{"formula": "HfTe5", "sg": "Cmcm", "case": "-1.5% uniaxial strain along [100]", "xc": "SCAN+rVV10", "volume per atom [Å³/atom]": 33, "lab value": "unstrained HfTe5 (Cmcm): volume 32.95 Å³/atom (diffraction)"}
{"formula": "Ni9ZnSn2", "sg": "P4/mmm", "xc": "HSE06", "mean density of states in a window of roughly ±0.4 eV centred on EF [states/eV per atom]": 0.277, "spin polarization near EF [%]": 8.42, "max. atomic spin moment ms [μB]": 0.824}
{"formula": "P4N6O", "sg": "Pnnm", "xc": "PBEsol", "remark": "doubtful", "directionally averaged hole effective mass (harmonic mean) [m0]": 1.538}
{"formula": "BaCu2Ga", "sg": "R-3m", "xc": "PET-OMAD-S (machine-learned potential)", "volume per atom [Å³/atom]": 22}